DFT results

When orthorhombic AgFeSnSe4 (Imma) ((001) plane strained biaxially by +2%, remaining dimensions unchanged) is calculated with hybrid DFT (HSE06), the highest spin moment of any atom is 1.425 μ_B. When rhombohedral H4MnSb3NS6 (R3) (fixed H4MnAs3NS6 cell) is calculated with DFT (PBEsol), the highest spin moment of any atom is 4.143 μ_B. We ran DFT (r2SCAN) on YFeIn5 (P4/mmm) and found that its magnetic moment per atom is 0.0 Bohr magnetons per atom. When cubic Cs2SiH6 (Fm-3m) (uniaxial strain ∥ [001]: +1%) is calculated with hybrid DFT (HSE06), the calculated Eg (direct) is 3.760 eV, the strain energy per atom is 0.083 meV per atom and the σ (uniaxial, tension positive) is 0.205 GPa. When TaIr3O8 (R-3) is calculated with DFT (PBEsol), the formation energy is -1.3 eV/atom. We ran PBE0-1/3 on trigonal Ga3Se2S (P3m1) and found that its calculated band gap is 3.1 eV. When triclinic C8H6N2O2S4 (P-1) is calculated with rVV10, the formation energy is -0.2 eV/atom. When orthorhombic Pd3Ag2Sn (Cmmm) is calculated with DFT (r2SCAN), the electronic density of states near the Fermi level (within about 0.2 eV) is 0.266 states/eV per atom. We ran HSE06+D3(BJ) on triclinic C14H14N4O6 (P-1) (under 1.5 GPa) and found that its atomic volume is 8 Å³/atom. When C14H14N4O6 (P-1) at ambient pressure is measured, the volume is 9.12 Å³/atom (100 K, diffraction). When tetragonal LiAlS2 (I-42d) is calculated with DFT (r2SCAN), the atomic volume is 20 Å³/atom. We ran PET-OMat-S (machine-learned potential) on Mn2NiGe (P4/mmm) and found that its formation energy is -0.2 eV/atom. We ran hybrid DFT (HSE06) on orthorhombic SnSi5 (C222) (fixed GeSi5 cell) and found that its calculated Eg (direct) is 0.877 eV. We ran PET-MAD-S 1.6 (machine-learned potential) on hexagonal La2GaAl2Sn (P-6m2) (remark: without LO-TO splitting) and found that its highest-frequency Γ mode without LO–TO splitting is 332 1/cm. When cubic Ag2MnI6 (Fm-3m) is calculated with HSEsol, the highest spin moment of any atom is 3.997 μ_B. We ran hybrid DFT (HSE06) on monoclinic Cu2SiS3 and found that its unit cell dimension a is 6.349 Å, its b-axis lattice constant is 11.23 Å, its c is 6.300 Å, its mass per unit volume is 3.904 g cm⁻³, its mean NN distance is 2.178 Å and its angle β between the conventional lattice vectors a and c is 107.8 degrees. In experiments on Cu2SiS3 (Cc), a = 5.29, c = 10.156 Å (low-temperature form, 298 K, on the paper's own axes) and the density is 3.63 g/cm³ (low-temperature). When rhombohedral KSc2NbO6 (R3) is calculated with DFT (PBEsol), the calculated Eg (direct) is 3.498 eV. We ran DFT (r2SCAN) on KLa2NbO6 (C2/m) and found that its average electron effective mass is 2.33 mₑ. We ran DFT-LDA on rhombohedral Nb2CuAl3 (R-3m) and found that its calculated band gap is 0.0 eV. When monoclinic TiGeSi2O8 (Pm) is calculated with mTASK, the calculated band gap is 2.4 eV. When Cd2GeSiN4 (I-42m) (on the lattice of Zn2GeSiN4) is calculated with DFT (r2SCAN), the mean NN distance is 1.812 Å and the mean Cd-site bond distance (CN = 4) is 2.099 Å. We ran DFT (r2SCAN) on orthorhombic ordered LiTa0.5Nb0.5O3 (Imm2) and found that its harmonic average of the effective mass of holes over crystal directions is 1.639 mₑ. When SrTl2MoWO8 (R3m) is calculated with BLYP, the harmonic average of the effective mass of holes over crystal directions is 1.338 mₑ. We ran DFT (PBEsol) on tetragonal HfPdFeGa (I-4m2) (+2.4% [001]/[110] shear strain) and found that its electronic density of states near the Fermi level (within about 0.4 eV) is 0.587 states/eV per atom, its highest spin moment of any atom is 1.369 μ_B, its strain energy per atom is 2.016 meV per atom and its shearing stress is 1.820 GPa. We ran r2SCAN+D3(BJ) on trigonal Hf3SSe3Te2 (P3m1) and found that its atomic volume is 26 Å³/atom. We ran DFT (PBEsol) on tetragonal ordered TaW0.8Mo0.2 (P4/mmm) (+3% axial strain along [110] at fixed cross-section) and found that its electronic density of states near the Fermi level (within about 0.2 eV) is 0.684 states/eV per atom, its strain energy per atom is 16.03 meV per atom and its σ (uniaxial, tension positive) is 10.10 GPa. We ran DFT-LDA on orthorhombic AuCo2Sn2 (Pmma) (remark: doubtful) and found that its formation energy is -0.1 eV/atom. We ran rev-vdW-DF2 on rhombohedral LaClAt2 (R3m) and found that its lowest zone-centre optic mode frequency (negative when imaginary) is 48.56 1/cm. When monoclinic Cu2Al (C2/c) is calculated with DFT (PBEsol), the electronic density of states near the Fermi level (within about 0.2 eV) is 0.299 states/eV per atom. We ran GW (G0W0@PBE) on monoclinic TeAsBr (C2/m) (fixed TeAsI cell) and found that its calculated band gap is 1.1 eV. We ran rev-vdW-DF2 on In3B3N4P2 (Amm2) (on the lattice of In3B3N4As2) and found that its electronic density of states near the Fermi level (within about 0.4 eV) is 0.220 states/eV per atom. When tetragonal ScAgCr2O8 (I-4m2) is calculated with PBEsol+DMFT, the largest long-lived d-shell local moment in the paramagnetic state is 0.000 μ_B and the maximum instantaneous local moment of a d shell is 1.694 μ_B. We ran PET-OMAD-S (machine-learned potential) on trigonal ordered Cd2SnS1.5Te1.5 (P3m1) and found that its Voigt–Reuss–Hill shear modulus is 26.00 GPa, its aggregate Young's modulus Y (VRH) is 68.04 GPa, its C11 is 91.41 GPa, its C12 is 41.81 GPa, its C13 is 44.54 GPa and its C33 is 88.79 GPa.